Relaxed structures from a DFT study of interstitial B in Bi2Se3 (R-3m)

They can include metastable forms and reference structures, such as a clean host or a free molecule. Learned potentials proposed many of the starting structures, and made any amorphous part.

A periodic cell (BBi38Se57, charge +1), relaxed in r2SCAN+rVV10:
96
Lattice="-4.1447 9.5717 -9.76 -14.5063 3.5894 0 -4.1447 11.9646 9.76" pbc="T T T"
Bi -12.441 11.967 -7.853
Bi -8.316 11.924 -7.82
Bi -16.55 11.963 -7.832
Bi -18.667 15.548 -6.396
Se -4.141 7.192 -6.291
Se -14.504 10.732 -6.301
Se -10.41 10.769 -6.294
Se -8.261 14.349 -6.278
Se -12.399 14.368 -6.292
Se -6.608 10.536 -6.112
Se -16.219 14.15 -6.135
Se -6.149 5.945 -3.458
Se -10.37 5.983 -3.477
Se -12.429 9.543 -3.477
Se -16.579 9.565 -3.506
Se -4.151 9.566 -3.484
Se -14.451 13.13 -3.462
Se -10.359 13.169 -3.497
Se -6.218 13.166 -3.486
Se -16.57 16.748 -3.498
Se -12.432 16.748 -3.505
Se -8.277 16.828 -3.466
Se -8.414 9.487 -3.413
Bi -4.138 4.788 -1.968
Bi -14.51 8.386 -1.981
Bi -8.29 19.14 -1.963
Bi -8.278 4.759 -1.9
Bi -10.387 8.347 -1.895
Bi -6.211 8.37 -1.877
Bi -16.566 11.976 -1.929
Bi -12.408 11.966 -1.908
Bi -8.314 11.976 -1.919
Bi -14.494 15.543 -1.944
Bi -18.655 15.556 -1.933
Bi -10.376 15.56 -1.929
Bi -6.19 15.567 -1.907
Bi -16.568 19.148 -1.943
Bi -12.448 19.13 -1.936
Se -10.367 3.629 -0.022
Se -6.224 3.591 -0.017
Se -8.26 7.179 0.002
Se -4.146 7.197 -0.035
Se -14.505 10.77 -0.026
Se -10.323 10.772 0.005
Se -6.225 10.765 -0.025
Se -12.419 14.348 -0.027
Se -16.569 14.355 -0.019
Se -8.274 14.356 -0.033
Se -18.648 17.939 -0.028
Se -14.502 17.943 -0.015
Se -10.367 17.932 -0.017
Se -20.724 21.524 -0.013
Se -16.568 21.534 -0.011
Se -12.442 21.528 -0.018
Se -1.74 3.379 0.248
Se -14.522 3.992 0.246
Se -12.805 6.968 0.248
B -14.525 5.976 0.905
Bi -10.335 5.961 1.936
Bi -6.186 5.983 1.929
Bi -16.558 9.602 1.926
Bi -12.439 9.608 1.923
Bi -8.294 9.563 1.939
Bi -4.161 9.586 1.912
Bi -14.51 13.168 1.91
Bi -10.337 13.169 1.923
Bi -6.222 13.164 1.924
Bi -16.579 16.742 1.926
Bi -12.433 16.729 1.917
Bi -8.295 16.764 1.92
Bi -18.655 20.318 1.914
Bi -14.52 20.322 1.918
Bi -10.411 20.328 1.927
Se -10.376 8.379 3.483
Se -6.203 8.375 3.486
Se -16.596 11.993 3.457
Se -12.406 11.989 3.459
Se -8.279 11.97 3.488
Se -14.512 15.547 3.48
Se -18.654 15.558 3.477
Se -10.354 15.558 3.482
Se -6.222 15.553 3.474
Se -16.581 19.133 3.479
Se -12.444 19.093 3.474
Se -14.502 8.798 3.617
Se -18.665 17.944 6.241
Se -14.494 10.825 6.305
Se -10.356 10.768 6.257
Se -6.209 10.768 6.262
Se -16.587 14.354 6.265
Se -12.437 14.358 6.275
Se -8.284 14.362 6.26
Bi -10.37 13.152 7.824
Bi -6.234 13.15 7.783
Bi -16.575 16.743 7.778
Bi -14.497 13.17 7.856

A periodic cell (BBi38Se57, charge +3), relaxed in r2SCAN+rVV10:
96
Lattice="-4.1447 9.5717 -9.76 -14.5063 3.5894 0 -4.1447 11.9646 9.76" pbc="T T T"
Bi -16.49 11.995 -7.776
Bi -12.399 11.989 -7.822
Bi -8.267 11.959 -7.805
Se -4.08 7.187 -6.288
Se -6.193 10.75 -6.282
Se -14.495 10.785 -6.276
Se -10.355 10.787 -6.262
Se -8.272 14.347 -6.273
Se -16.569 14.368 -6.286
Se -12.431 14.358 -6.278
Se -10.302 5.992 -3.479
Se -12.442 9.574 -3.474
Se -8.291 9.608 -3.466
Se -4.125 9.597 -3.465
Se -6.219 13.126 -3.484
Se -14.499 13.17 -3.482
Se -10.37 13.159 -3.466
Se -16.571 16.743 -3.465
Se -12.427 16.735 -3.456
Se -8.306 16.69 -3.487
Se -6.193 6.101 -3.429
Se -16.573 9.588 -3.443
Bi -10.363 8.365 -1.966
Bi -8.345 19.065 -1.971
Bi -12.347 4.779 -1.941
Bi -4.136 4.921 -1.859
Bi -14.486 8.368 -1.908
Bi -6.194 8.48 -1.906
Bi -16.548 11.983 -1.921
Bi -12.439 11.967 -1.936
Bi -8.294 11.979 -1.924
Bi -14.496 15.539 -1.929
Bi -10.373 15.53 -1.903
Bi -6.257 15.46 -1.94
Bi -18.628 15.555 -1.907
Bi -16.613 19.131 -1.949
Bi -12.404 19.102 -1.901
Bi -8.194 4.911 -1.848
Se -10.326 3.565 -0.031
Se -6.194 3.585 0.018
Se -2.083 3.573 -0.014
Se -12.421 7.147 -0.02
Se -8.274 7.15 -0.029
Se -4.138 7.152 -0.024
Se -14.501 10.755 0.003
Se -10.361 10.759 0.017
Se -6.214 10.808 0.033
Se -16.584 14.358 0.017
Se -12.433 14.352 0.019
Se -8.285 14.381 0.045
Se -14.509 17.939 0.049
Se -18.669 17.954 0.02
Se -20.698 21.539 -0.023
Se -16.578 21.542 -0.013
Se -12.393 21.511 0.028
Se -10.318 17.908 0.054
Bi -10.396 12.979 1.839
Bi -12.643 16.789 1.841
Bi -14.523 5.987 1.932
Bi -10.359 5.976 1.914
Bi -12.454 9.512 1.917
Bi -16.573 9.555 1.929
Bi -14.53 13.126 1.914
Bi -6.233 13.142 1.918
Bi -16.644 16.715 1.932
Bi -6.205 5.953 1.96
Bi -8.27 9.542 1.961
Bi -4.153 9.579 1.956
Bi -8.165 16.761 1.952
Bi -18.596 20.301 1.963
Bi -10.359 20.289 1.967
Bi -14.517 20.364 1.979
Se -12.435 11.907 3.45
Se -10.354 8.347 3.465
Se -14.506 8.35 3.485
Se -6.205 8.352 3.489
Se -16.581 11.942 3.471
Se -8.305 11.916 3.462
Se -18.669 15.524 3.499
Se -14.556 15.545 3.461
Se -10.378 15.539 3.459
Se -6.146 15.562 3.498
Se -16.573 19.129 3.503
Se -12.457 19.143 3.476
B -10.341 14.867 5.309
Se -12.064 14.438 6.139
Se -8.6 14.454 6.108
Se -14.538 10.74 6.308
Se -6.219 10.744 6.3
Se -16.576 14.298 6.315
Se -18.616 17.916 6.322
Se -10.344 10.742 6.358
Bi -14.676 13.048 7.947
Bi -6.027 13.076 7.949
Bi -10.313 13.048 8.038
Se -4.189 11.973 9.673

A periodic cell (BBi20Se30, charge +3), relaxed in HSE06:
51
Lattice="-10.3616 3.5894 0 -4.1447 -4.7858 -9.76 -6.217 -5.9823 9.76" pbc="T T T"
Bi -12.433 -2.567 -7.944
Bi -8.305 -2.425 -7.856
Se -14.469 -3.59 -6.309
Se -10.359 -3.626 -6.332
Se -6.194 -3.546 -6.328
Se -12.455 0.387 -6.147
Se -16.609 -4.804 -3.503
Se -12.456 -4.781 -3.483
Se -8.278 -4.785 -3.506
Se -14.525 -1.243 -3.464
Se -10.34 -1.217 -3.461
Se -6.258 -1.227 -3.451
Bi -14.538 -5.974 -1.99
Bi -6.281 -5.991 -2.002
Bi -8.309 -2.456 -1.965
Bi -12.435 -2.405 -1.973
Bi -10.228 1.194 -1.978
Bi -18.666 -5.953 -1.931
Bi -10.393 -5.972 -1.928
Bi -4.278 -2.449 -1.917
Se -8.298 -7.183 -0.061
Se -16.599 -7.187 -0.014
Se -12.432 -7.183 -0.049
Se -10.367 -3.59 0.04
Se -6.173 -3.607 -0.044
Se -4.128 -0.02 -0.032
Se -10.359 3.587 -0.004
Se -14.434 -3.618 0.104
Se -12.506 -0.052 0.107
Se -8.307 0.083 0.052
Bi -10.396 -8.409 1.8
Bi -16.599 -4.837 1.836
Bi -12.606 -4.687 1.84
Bi -8.294 -4.746 1.84
Bi -6.133 -1.225 1.948
Bi -2.012 -1.145 1.937
Bi -14.335 -1.045 1.854
Bi -10.325 -1.246 1.988
Se -14.558 -5.971 3.397
Se -12.446 -2.383 3.456
Se -8.24 -2.418 3.453
Se -4.08 -2.343 3.48
Se -9.989 -6.163 3.601
Se -6.566 -6.197 3.613
B -8.281 -7.174 4.207
Se -8.286 -7.193 6.295
Se -14.49 -3.637 6.297
Se -10.367 -3.568 6.27
Se -6.227 -3.548 6.295
Bi -12.36 -4.784 7.844
Bi -8.291 -4.657 7.842

A periodic cell (BBi20Se30, charge +2, net moment 1 μB), relaxed in HSE06 with forces of up to 0.10 eV/Å left:
51
Lattice="-10.3616 3.5894 0 -4.1447 -4.7858 -9.76 -6.217 -5.9823 9.76" pbc="T T T"
Bi -12.441 -2.391 -7.851
Bi -8.394 -2.254 -7.879
Se -6.149 -3.586 -6.354
Se -12.384 0.069 -6.354
Se -14.458 -3.608 -6.288
Se -10.346 -3.512 -6.338
B -5.539 -3.277 -4.509
Se -6.02 -1.554 -3.727
Se -4.364 -4.572 -3.638
Se -16.586 -4.757 -3.452
Se -12.388 -4.767 -3.467
Se -8.324 -4.812 -3.436
Se -10.289 -1.202 -3.427
Bi -18.681 -5.953 -1.996
Bi -10.385 -6.049 -1.941
Bi -6.282 -5.973 -1.899
Bi -14.48 -5.914 -1.941
Bi -12.235 -2.483 -1.865
Bi -8.261 -2.429 -1.916
Bi -10.286 1.228 -1.907
Bi -4.024 -2.305 -1.752
Se -10.359 -3.51 -0.156
Se -10.354 -10.743 0.003
Se -16.538 -7.213 -0.028
Se -12.418 -7.157 -0.008
Se -8.255 -7.132 -0.029
Se -6.178 -3.555 0.006
Se -14.468 -3.539 -0.042
Se -12.399 0.019 0.022
Se -8.25 -0.006 0.027
Se -4.108 0.016 0.016
Bi -10.224 -8.282 1.815
Bi -12.427 -4.768 1.913
Bi -16.538 -4.749 1.922
Bi -2.009 -1.363 1.882
Bi -14.461 -1.207 1.923
Bi -6.161 -1.168 1.918
Bi -8.187 -4.749 1.978
Bi -10.274 -1.192 1.988
Se -10.309 -5.93 3.401
Se -4.104 -2.406 3.437
Se -14.483 -5.915 3.456
Se -6.209 -5.947 3.459
Se -12.399 -2.396 3.453
Se -8.234 -2.356 3.486
Se -14.461 -3.577 6.299
Se -10.377 -3.555 6.336
Se -6.224 -3.607 6.264
Se -8.244 -7.177 6.359
Bi -8.289 -4.764 7.855
Bi -12.413 -4.633 7.908

A periodic cell (BBi20Se30, charge +1), relaxed in HSE06:
51
Lattice="-10.3616 3.5894 0 -4.1447 -4.7858 -9.76 -6.217 -5.9823 9.76" pbc="T T T"
Bi -8.276 -2.452 -7.914
Bi -12.394 -2.398 -7.923
Se -14.49 -3.571 -6.393
Se -10.373 -3.63 -6.427
Se -6.577 -3.803 -6.216
Se -12.053 -0.222 -6.226
Se -8.29 -4.869 -3.474
Se -16.5 -4.847 -3.466
Se -12.437 -4.81 -3.485
Se -14.566 -1.26 -3.473
Se -6.18 -1.204 -3.491
Se -10.321 -1.163 -3.444
Bi -18.643 -6.021 -2.005
Bi -14.493 -5.982 -1.978
Bi -10.348 -5.994 -2.005
Bi -6.188 -5.979 -1.984
Bi -10.345 1.155 -2.008
Bi -12.422 -2.421 -1.91
Bi -8.247 -2.402 -1.941
Bi -4.148 -2.399 -1.932
Se -16.592 -7.191 -0.085
Se -14.476 -3.58 -0.076
Se -10.336 -3.585 -0.101
Se -6.184 -3.618 -0.098
Se -12.415 -0.024 -0.065
Se -8.252 -0.044 -0.088
Se -4.13 -0.014 -0.105
Se -10.348 -10.361 0.177
Se -12.072 -7.422 0.191
Se -8.638 -7.398 0.187
B -10.347 -8.387 0.837
Bi -14.487 -1.225 1.85
Bi -10.339 -1.188 1.849
Bi -6.192 -1.23 1.845
Bi -16.532 -4.847 1.861
Bi -12.372 -4.765 1.85
Bi -8.271 -4.778 1.867
Bi -2.098 -1.221 1.874
Bi -10.348 -8.387 3.265
Se -14.437 -5.994 3.345
Se -6.211 -5.999 3.371
Se -12.419 -2.384 3.363
Se -8.25 -2.38 3.369
Se -4.124 -2.433 3.379
Se -10.319 -5.579 3.53
Se -6.204 -3.609 6.222
Se -8.272 -7.228 6.261
Se -14.521 -3.61 6.261
Se -10.328 -3.564 6.29
Bi -8.269 -4.802 7.735
Bi -12.417 -4.791 7.795

A periodic cell (BBi20Se30, net moment 1 μB), relaxed in HSE06:
51
Lattice="-10.3616 3.5894 0 -4.1447 -4.7858 -9.76 -6.217 -5.9823 9.76" pbc="T T T"
Bi -12.399 -2.405 -7.941
Bi -8.289 -2.447 -7.924
Se -14.479 -3.575 -6.409
Se -10.366 -3.624 -6.432
Se -12.043 -0.235 -6.25
Se -6.584 -3.792 -6.232
Se -16.482 -4.872 -3.461
Se -8.291 -4.865 -3.468
Se -12.412 -4.793 -3.481
Se -6.191 -1.201 -3.487
Se -14.573 -1.278 -3.446
Se -10.33 -1.149 -3.415
Bi -18.63 -6.024 -2.004
Bi -14.47 -5.989 -1.965
Bi -10.347 -5.989 -1.994
Bi -6.204 -5.996 -1.969
Bi -10.347 1.178 -1.984
Bi -12.422 -2.42 -1.894
Bi -8.253 -2.398 -1.938
Bi -4.153 -2.397 -1.926
Se -16.572 -7.186 -0.089
Se -14.482 -3.589 -0.076
Se -10.333 -3.591 -0.095
Se -6.206 -3.626 -0.098
Se -12.432 -0.011 -0.064
Se -8.251 -0.036 -0.092
Se -4.128 -0.019 -0.103
Se -10.341 -10.357 0.18
Se -12.062 -7.423 0.183
Se -8.633 -7.401 0.189
B -10.343 -8.383 0.843
Bi -12.381 -4.766 1.834
Bi -14.494 -1.228 1.836
Bi -10.334 -1.186 1.838
Bi -6.191 -1.228 1.83
Bi -16.527 -4.844 1.862
Bi -8.272 -4.784 1.87
Bi -2.092 -1.215 1.869
Bi -10.343 -8.391 3.275
Se -14.439 -5.995 3.338
Se -12.424 -2.387 3.341
Se -6.215 -5.997 3.364
Se -8.255 -2.374 3.354
Se -4.123 -2.435 3.361
Se -10.343 -5.584 3.52
Se -6.193 -3.613 6.242
Se -8.281 -7.221 6.269
Se -14.519 -3.607 6.26
Se -10.318 -3.562 6.298
Bi -8.277 -4.801 7.741
Bi -12.419 -4.793 7.801

A periodic cell (BBi20Se30, charge -1), relaxed in HSE06 with forces of up to 0.27 eV/Å left:
51
Lattice="-10.3616 3.5894 0 -4.1447 -4.7858 -9.76 -6.217 -5.9823 9.76" pbc="T T T"
Bi -12.472 -2.439 -7.859
Bi -8.356 -2.375 -7.849
Se -14.508 -3.613 -6.333
Se -10.416 -3.61 -6.331
Se -6.276 -3.58 -6.339
Se -12.546 -0.058 -6.303
Se -16.642 -4.825 -3.471
Se -12.514 -4.826 -3.473
Se -6.275 -1.332 -3.486
Se -14.654 -1.204 -3.496
Se -10.392 -1.239 -3.467
Se -8.394 -4.836 -3.436
Bi -6.28 -5.997 -1.955
Bi -4.228 -2.448 -1.967
Bi -10.358 1.168 -1.95
Bi -18.701 -6.004 -1.895
Bi -14.583 -6.003 -1.946
Bi -10.458 -5.97 -1.881
Bi -12.479 -2.428 -1.944
Bi -8.333 -2.424 -1.939
Se -16.628 -7.342 -0.133
Se -8.387 -7.25 -0.075
Se -10.563 -3.51 -0.104
Se -12.517 -7.195 0.01
Se -6.227 -3.651 0.01
Se -14.603 -3.591 0
Se -8.277 -0.053 -0.032
Se -12.407 -0.016 -0.017
Se -4.152 -0.041 0.019
Bi -14.371 -1.134 1.767
Bi -10.429 -8.4 1.901
Bi -8.402 -4.9 1.922
Bi -16.753 -4.822 1.918
Bi -12.522 -4.791 1.895
Bi -10.307 -1.264 1.923
Bi -6.214 -1.254 1.903
Bi -2.063 -1.175 1.877
B -6.741 -6.278 2.939
Se -10.458 -6.015 3.441
Se -14.581 -5.941 3.438
Se -8.25 -2.48 3.447
Se -12.372 -2.379 3.395
Se -4.075 -2.368 3.377
Se -15.815 -1.972 4.061
Se -8.303 -7.205 6.313
Se -14.5 -3.702 6.328
Se -10.384 -3.613 6.306
Se -6.301 -3.553 6.386
Bi -12.465 -4.827 7.873
Bi -8.351 -4.794 7.856
Se -16.583 -2.409 9.72

A periodic cell (BBi20Se30, charge -3), relaxed in HSE06:
51
Lattice="-10.3616 3.5894 0 -4.1447 -4.7858 -9.76 -6.217 -5.9823 9.76" pbc="T T T"
Bi -12.517 -2.225 -8.041
Bi -8.242 -2.509 -7.803
Se -14.578 -3.493 -6.481
Se -6.048 -3.736 -6.446
Se -12.247 0 -6.271
Se -10.064 -3.728 -6.247
Se -10.368 -1.468 -3.597
Se -12.353 -4.89 -3.457
Se -16.396 -4.676 -3.515
Se -14.435 -1.166 -3.499
Se -6.278 -1.203 -3.482
Se -8.249 -4.864 -3.445
Bi -10.517 1.045 -2.13
Bi -6.15 -6.019 -1.963
Bi -14.562 -5.94 -1.986
Bi -12.446 -2.464 -1.961
Bi -8.315 -2.459 -1.965
Bi -10.373 -6.053 -1.87
Bi -4.223 -2.413 -1.934
Bi -18.746 -6.032 -1.47
Se -0.889 -0.483 -0.303
Se -12.58 -0.135 -0.05
Se -8.454 0.038 -0.086
Se -4.335 0.017 -0.051
Se -12.32 -7.278 -0.028
Se -16.409 -7.209 0.035
Se -14.478 -3.613 -0.039
Se -10.354 -3.599 -0.012
Se -6.25 -3.559 -0.038
Se -8.146 -7.043 0.058
B -20.007 -6.772 0.366
Bi -10.169 -8.566 1.772
Bi -10.432 -1.165 1.849
Bi -12.374 -4.818 1.943
Bi -14.634 -1.245 1.866
Bi -6.291 -1.154 1.926
Bi -16.497 -4.806 1.966
Bi -8.359 -4.743 2.003
Bi -2.307 -1.341 2.019
Se -12.518 -2.352 3.38
Se -14.419 -6.012 3.472
Se -6.275 -6.027 3.486
Se -4.47 -2.572 3.526
Se -8.405 -2.243 3.451
Se -10.364 -5.692 3.551
Se -8.465 -7.204 6.179
Se -10.682 -3.471 6.208
Se -6.228 -3.729 6.497
Se -14.711 -3.5 6.473
Bi -8.508 -4.728 7.695
Bi -12.558 -4.772 7.834

A periodic cell (BBi20Se30, charge -2, net moment 1 μB), relaxed in HSE06:
51
Lattice="-10.3616 3.5894 0 -4.1447 -4.7858 -9.76 -6.217 -5.9823 9.76" pbc="T T T"
Bi -8.276 -2.451 -7.851
Bi -12.402 -2.406 -7.869
Se -10.378 -3.673 -6.361
Se -14.463 -3.571 -6.348
Se -6.169 -3.539 -6.347
Se -12.374 0.001 -6.348
Se -16.514 -4.803 -3.468
Se -12.394 -4.815 -3.459
Se -10.314 -1.303 -3.481
Se -14.513 -1.239 -3.505
Se -8.289 -4.832 -3.437
Se -6.302 -1.322 -3.357
Bi -18.588 -6.005 -1.971
Bi -10.342 1.227 -1.998
Bi -10.323 -6.019 -1.929
Bi -6.12 -6.02 -1.921
Bi -14.42 -5.947 -1.868
Bi -8.335 -2.472 -1.876
Bi -4.157 -2.47 -1.921
Bi -12.366 -2.405 -1.927
Se -8.254 -7.247 -0.084
Se -6.048 -3.582 -0.101
Se -4.087 -0.061 -0.056
Se -12.348 0.012 -0.055
Se -8.205 0.015 -0.054
Se -16.564 -7.22 -0.048
Se -12.463 -7.241 -0.021
Se -10.415 -3.589 -0.02
Se -14.454 -3.534 0.003
Bi -10.242 -8.244 1.881
Bi -8.227 -4.979 1.938
Bi -16.471 -4.872 1.931
Bi -14.39 -1.259 1.876
Bi -6.192 -1.285 1.881
Bi -10.308 -1.209 1.883
Bi -2.021 -1.159 1.883
Bi -12.132 -4.973 1.97
B -10.12 -6.051 2.784
Se -14.597 -6.143 3.441
Se -6.068 -6.055 3.442
Se -8.261 -2.485 3.399
Se -4.073 -2.357 3.399
Se -12.287 -2.319 3.395
Se -11.004 -5.671 4.439
Se -8.198 -7.156 6.237
Se -14.403 -3.629 6.253
Se -6.163 -3.596 6.273
Se -10.29 -3.482 6.393
Bi -8.229 -4.82 7.808
Bi -12.426 -4.812 7.884
Se -16.524 -2.488 9.632

A periodic cell (BBi20Se30, net moment 1 μB), relaxed in HSE06:
51
Lattice="-10.3616 3.5894 0 -4.1447 -4.7858 -9.76 -6.217 -5.9823 9.76" pbc="T T T"
Bi -12.476 -2.449 -7.86
Bi -8.346 -2.396 -7.849
Se -14.51 -3.611 -6.314
Se -10.41 -3.62 -6.338
Se -6.267 -3.583 -6.321
Se -12.518 -0.046 -6.331
Se -16.64 -4.829 -3.462
Se -12.505 -4.819 -3.475
Se -8.381 -4.826 -3.451
Se -6.264 -1.287 -3.484
Se -14.616 -1.216 -3.498
Se -10.404 -1.239 -3.467
Bi -6.281 -5.995 -1.96
Bi -12.494 -2.43 -1.954
Bi -4.222 -2.442 -1.972
Bi -10.363 1.169 -1.958
Bi -18.695 -5.999 -1.89
Bi -14.573 -6.01 -1.946
Bi -10.452 -5.961 -1.89
Bi -8.332 -2.419 -1.946
Se -16.626 -7.301 -0.089
Se -8.373 -7.234 -0.062
Se -10.513 -3.531 -0.076
Se -12.506 -7.197 0.002
Se -14.589 -3.591 -0.007
Se -6.242 -3.646 -0.007
Se -12.433 -0.017 -0.005
Se -8.299 -0.047 -0.022
Se -4.15 -0.043 0.015
Se -0.02 -0.024 -0.03
Bi -14.356 -1.112 1.73
Bi -10.439 -8.406 1.895
Bi -8.404 -4.896 1.891
Bi -16.738 -4.83 1.888
Bi -12.523 -4.797 1.882
Bi -6.225 -1.253 1.9
Bi -10.318 -1.25 1.922
Bi -2.063 -1.181 1.906
B -6.739 -6.279 2.968
Se -14.592 -5.954 3.414
Se -10.445 -6.008 3.424
Se -8.277 -2.481 3.433
Se -12.41 -2.379 3.382
Se -4.102 -2.383 3.391
Se -15.874 -2.005 4.118
Se -8.315 -7.206 6.306
Se -14.494 -3.699 6.348
Se -10.397 -3.624 6.311
Se -6.293 -3.552 6.38
Bi -12.441 -4.844 7.882
Bi -8.344 -4.8 7.855

A periodic cell (BBi20Se30, charge +3), relaxed in DD-RSH-CAM with forces of up to 0.15 eV/Å left:
51
Lattice="-10.3616 3.5894 0 -4.1447 -4.7858 -9.76 -6.217 -5.9823 9.76" pbc="T T T"
Bi -12.432 -2.55 -7.935
Bi -8.305 -2.427 -7.846
Se -14.466 -3.577 -6.296
Se -10.363 -3.621 -6.321
Se -6.191 -3.549 -6.323
Se -12.452 0.379 -6.146
Se -16.608 -4.804 -3.518
Se -12.455 -4.777 -3.492
Se -8.282 -4.79 -3.514
Se -14.528 -1.242 -3.473
Se -10.341 -1.215 -3.468
Se -6.251 -1.226 -3.46
Bi -14.537 -5.976 -1.999
Bi -6.279 -5.993 -2.004
Bi -8.306 -2.451 -1.972
Bi -12.436 -2.395 -1.978
Bi -10.231 1.184 -1.964
Bi -18.665 -5.955 -1.939
Bi -10.389 -5.971 -1.938
Bi -4.273 -2.449 -1.914
Se -8.294 -7.179 -0.059
Se -16.598 -7.192 -0.013
Se -12.436 -7.176 -0.039
Se -10.37 -3.581 0.036
Se -6.181 -3.609 -0.039
Se -4.128 -0.021 -0.03
Se -10.364 3.579 -0.003
Se -14.431 -3.616 0.099
Se -12.5 -0.051 0.102
Se -8.303 0.074 0.052
Bi -10.394 -8.408 1.799
Bi -16.59 -4.835 1.827
Bi -12.588 -4.694 1.848
Bi -8.293 -4.744 1.835
Bi -2.024 -1.159 1.944
Bi -14.346 -1.054 1.854
Bi -10.328 -1.233 1.993
Bi -6.134 -1.224 1.954
Se -14.552 -5.971 3.4
Se -12.449 -2.383 3.457
Se -8.241 -2.417 3.46
Se -4.087 -2.354 3.497
Se -9.999 -6.161 3.603
Se -6.557 -6.189 3.613
B -8.28 -7.171 4.21
Se -8.285 -7.189 6.306
Se -14.492 -3.637 6.3
Se -10.368 -3.575 6.258
Se -6.227 -3.554 6.286
Bi -12.362 -4.788 7.835
Bi -8.297 -4.655 7.84

A periodic cell (BBi20Se30, charge +2, net moment 1 μB), relaxed in DD-RSH-CAM with forces of up to 0.22 eV/Å left:
51
Lattice="-10.3616 3.5894 0 -4.1447 -4.7858 -9.76 -6.217 -5.9823 9.76" pbc="T T T"
Bi -8.384 -2.249 -7.873
Bi -12.449 -2.391 -7.839
Se -6.155 -3.595 -6.365
Se -14.462 -3.602 -6.271
Se -10.344 -3.514 -6.334
Se -12.392 0.074 -6.346
B -5.532 -3.275 -4.519
Se -6.012 -1.544 -3.738
Se -4.356 -4.574 -3.644
Se -16.587 -4.755 -3.461
Se -12.392 -4.767 -3.479
Se -8.317 -4.81 -3.442
Se -10.293 -1.206 -3.428
Bi -18.682 -5.956 -2.004
Bi -14.481 -5.921 -1.954
Bi -10.38 -6.039 -1.946
Bi -6.277 -5.971 -1.901
Bi -12.253 -2.477 -1.873
Bi -8.251 -2.423 -1.922
Bi -10.287 1.229 -1.919
Bi -4.03 -2.305 -1.756
Se -10.354 -3.511 -0.146
Se -10.35 -10.746 0.001
Se -16.55 -7.211 -0.03
Se -12.421 -7.152 -0.012
Se -8.252 -7.135 -0.031
Se -6.177 -3.559 0.007
Se -14.472 -3.55 -0.04
Se -12.399 0.011 0.014
Se -8.251 -0.003 0.027
Se -4.105 0.021 0.025
Bi -10.23 -8.284 1.808
Bi -12.426 -4.773 1.917
Bi -16.536 -4.74 1.94
Bi -2.002 -1.359 1.884
Bi -14.47 -1.207 1.931
Bi -6.162 -1.173 1.927
Bi -8.187 -4.745 1.977
Bi -10.276 -1.19 1.997
Se -10.304 -5.93 3.41
Se -4.099 -2.404 3.449
Se -14.482 -5.913 3.476
Se -6.209 -5.945 3.474
Se -12.403 -2.396 3.463
Se -8.236 -2.359 3.503
Se -14.459 -3.584 6.288
Se -10.37 -3.567 6.326
Se -6.226 -3.602 6.251
Se -8.251 -7.179 6.351
Bi -8.281 -4.763 7.85
Bi -12.412 -4.643 7.908

A periodic cell (BBi20Se30, charge +1), relaxed in DD-RSH-CAM:
51
Lattice="-10.3616 3.5894 0 -4.1447 -4.7858 -9.76 -6.217 -5.9823 9.76" pbc="T T T"
Bi -12.396 -2.4 -7.92
Bi -8.277 -2.448 -7.912
Se -14.49 -3.57 -6.376
Se -10.373 -3.629 -6.415
Se -6.58 -3.803 -6.204
Se -12.051 -0.223 -6.213
Se -8.29 -4.872 -3.489
Se -16.501 -4.848 -3.481
Se -12.439 -4.807 -3.501
Se -14.563 -1.262 -3.485
Se -10.318 -1.167 -3.456
Se -6.181 -1.203 -3.503
Bi -18.642 -6.022 -2.012
Bi -14.49 -5.983 -1.982
Bi -10.35 -5.992 -2.012
Bi -6.192 -5.982 -1.988
Bi -10.343 1.158 -2.012
Bi -12.42 -2.42 -1.915
Bi -8.247 -2.405 -1.945
Bi -4.147 -2.4 -1.936
Se -16.592 -7.189 -0.084
Se -14.477 -3.581 -0.077
Se -10.336 -3.587 -0.099
Se -6.184 -3.62 -0.097
Se -12.413 -0.023 -0.064
Se -8.253 -0.043 -0.088
Se -4.13 -0.014 -0.103
Se -10.348 -10.361 0.178
Se -12.073 -7.421 0.191
Se -8.638 -7.397 0.187
B -10.347 -8.386 0.837
Bi -6.191 -1.231 1.849
Bi -16.532 -4.845 1.865
Bi -12.375 -4.764 1.852
Bi -8.268 -4.777 1.87
Bi -14.488 -1.225 1.854
Bi -10.339 -1.188 1.854
Bi -2.096 -1.222 1.877
Bi -10.348 -8.386 3.277
Se -14.436 -5.992 3.361
Se -6.21 -5.997 3.389
Se -12.42 -2.382 3.378
Se -8.249 -2.379 3.384
Se -4.123 -2.433 3.394
Se -10.319 -5.577 3.539
Se -8.273 -7.23 6.247
Se -14.52 -3.611 6.243
Se -6.205 -3.61 6.207
Se -10.329 -3.563 6.275
Bi -8.271 -4.802 7.729
Bi -12.417 -4.789 7.791

A periodic cell (BBi20Se30, net moment 1 μB), relaxed in DD-RSH-CAM:
51
Lattice="-10.3616 3.5894 0 -4.1447 -4.7858 -9.76 -6.217 -5.9823 9.76" pbc="T T T"
Bi -12.401 -2.405 -7.939
Bi -8.289 -2.445 -7.92
Se -14.476 -3.574 -6.393
Se -10.366 -3.624 -6.42
Se -6.587 -3.793 -6.218
Se -12.04 -0.235 -6.236
Se -16.483 -4.871 -3.474
Se -8.291 -4.867 -3.483
Se -12.413 -4.792 -3.496
Se -14.57 -1.28 -3.459
Se -6.193 -1.2 -3.499
Se -10.329 -1.153 -3.428
Bi -18.63 -6.025 -2.012
Bi -14.466 -5.99 -1.969
Bi -10.348 -5.988 -2.001
Bi -6.208 -5.999 -1.973
Bi -10.347 1.18 -1.989
Bi -12.42 -2.419 -1.899
Bi -8.253 -2.4 -1.943
Bi -4.153 -2.398 -1.93
Se -16.571 -7.184 -0.089
Se -14.483 -3.589 -0.076
Se -10.333 -3.593 -0.094
Se -6.206 -3.628 -0.097
Se -12.431 -0.01 -0.063
Se -8.252 -0.035 -0.091
Se -4.128 -0.018 -0.102
Se -10.341 -10.357 0.18
Se -12.063 -7.422 0.183
Se -8.631 -7.4 0.188
B -10.342 -8.382 0.842
Bi -12.384 -4.766 1.837
Bi -14.495 -1.227 1.841
Bi -10.334 -1.186 1.844
Bi -6.19 -1.229 1.835
Bi -16.526 -4.842 1.866
Bi -8.269 -4.784 1.874
Bi -2.09 -1.216 1.873
Bi -10.343 -8.391 3.287
Se -14.439 -5.993 3.355
Se -6.215 -5.997 3.381
Se -12.425 -2.386 3.354
Se -8.255 -2.373 3.368
Se -4.121 -2.436 3.376
Se -10.343 -5.581 3.529
Se -14.52 -3.608 6.242
Se -6.194 -3.614 6.227
Se -8.283 -7.224 6.255
Se -10.319 -3.562 6.284
Bi -8.278 -4.802 7.735
Bi -12.419 -4.791 7.795
